| compound | space group | method | remark | highest optical phonon frequency at Γ [cm^-1] | experiment |
|---|---|---|---|---|---|
| cubic germanium(II) telluride | No. 225 | HSEsol | without LO-TO splitting | -118 | GeTe (rhombohedral ferroelectric, R3m): highest zone-centre phonon = 127 cm⁻¹ (Raman scattering) |
| ordered Sr4BeGe0.5Si2.5B2O14 | No. 81 | r2SCAN | without LO-TO splitting | 1285 | - |
| CoSnTa2O8 (cobalt tin tantalum oxide) | No. 15 | r2SCAN+U | without LO-TO splitting | 831 | - |
| titanium disulphide | No. 194 | HSE06+D3 | without LO-TO splitting | 442 | - |
| chalcopyrite cadmium silicon diarsenide | - | HSEsol | without LO-TO splitting | 403 | - |
| Tl2BiInSe4 | R-3m | r2SCAN | without LO-TO splitting | 184 | - |
| 10H-carborundum | No. 156 | r2SCAN | without LO-TO splitting | 965 | SiC (3C (zinc blende), F-43m): highest zone-centre phonon = 797.5 cm⁻¹ (292 K, FTIR reflectance) |
| HgTi3O7 (mercury titanium oxide) | No. 9 | HSE06 | without LO-TO splitting | 883 | - |
| Li3Ba2NbN4 (lithium barium niobium nitride) | No. 15 | HSE06 | without LO-TO splitting | 832 | - |
| UWO6 (uranium tungsten oxide) | No. 148 | r2SCAN+U | without LO-TO splitting | 956 | - |
| Tm2ZrO5 (thulium zirconium oxide) | No. 63 | r2SCAN0 | without LO-TO splitting | 742 | - |
| MgZn2BeO4 (magnesium zinc beryllium oxide) | No. 121 | r2SCAN | without LO-TO splitting | 655 | - |
| KCu2ScB2S6 | No. 147 | HSE06 | without LO-TO splitting | 849 | - |
| LaAsS3 | No. 33 | r2SCANh | without LO-TO splitting | 375 | - |
| Cs2In2O3 | P213 | r2SCAN+rVV10 | without LO-TO splitting | 677 | - |
| TlGdTi2O6 (thallium gadolinium titanium oxide) | No. 36 | r2SCAN | without LO-TO splitting | 812 | - |
| ordered NaSn0.5Ge0.5Br3 | No. 146 | r2SCAN+rVV10 | without LO-TO splitting | 201 | - |
| NaGaTe2 (sodium gallium telluride) | No. 33 | r2SCAN | without LO-TO splitting | 219 | - |
| CuBe2AlO4 (copper beryllium aluminum oxide) | No. 164 | r2SCAN+U | without LO-TO splitting | 1003 | - |
| Sr2MgAs2 | Cmc21 | HSEsol | without LO-TO splitting | 289 | - |
| CaSi4(CN2)3N4 | No. 3 | PBE0 | without LO-TO splitting | 2473 | - |
| Rb4NaLu3Ta2O12 | No. 3 | r2SCANh | without LO-TO splitting | 716 | - |
| aluminum(III) oxide | No. 36 | r2SCAN | without LO-TO splitting | 1050 | Al2O3 (corundum, R-3c): highest zone-centre phonon = 751 cm⁻¹ (ceramic, Raman backscattering) |
| Na3BeF5 (sodium beryllium fluoride) | No. 140 | r2SCAN | without LO-TO splitting | 891 | - |